According to DFT (PBEsol), TiGeSi2O8 in P3m1 has a V/N of 19.6 Å^3/atom.

According to PET-OMAD-S (machine-learned potential), rutile MgF2 (+0.8% [110] uniaxial strain) has a V/N of 11.0 Å^3/atom. As measured, unstrained MgF2 (P42/mnm) has a volume of 10.87 Å³/atom (diffraction).

According to SevenNet-0 (machine-learned potential), CoAl2 in #139 has a V/N of 14.8 Å^3/atom.

According to MACE-MPA-0 (machine-learned potential), Sr2HfZrO6 in I4/m has a V/N of 14.2 Å^3/atom.

At the LAK level, NbZr2O6 in #71 shows a V/N of 11.2 Å^3/atom.

According to DFT (PBEsol), Sc3Ga5BAl3N12 in #157 has a V/N of 11.3 Å^3/atom.

At the DFT (PBE) level, CaV2O6 in C2/m shows a V/N of 15.7 Å^3/atom.

According to GFN1-xTB (tight binding), ordered Sn0.2Si0.8C in #119 (10 GPa) has a V/N of 11.1 Å^3/atom.

According to GFN1-xTB (tight binding), NbSi7C8 in #156 has a V/N of 11.6 Å^3/atom.

According to DFT (PBE), Ga3Al2InN3P3 in #157 (under biaxial strain of +3% in the (11-20) plane) has a V/N of 17.0 Å^3/atom.

At the DFT (PBEsol) level, HgZn2Sn in #216 (1 GPa) shows a V/N of 20.0 Å^3/atom.

At the MACE-MPA-0 (machine-learned potential) level, Zn3O2S in #44 shows a V/N of 14.4 Å^3/atom.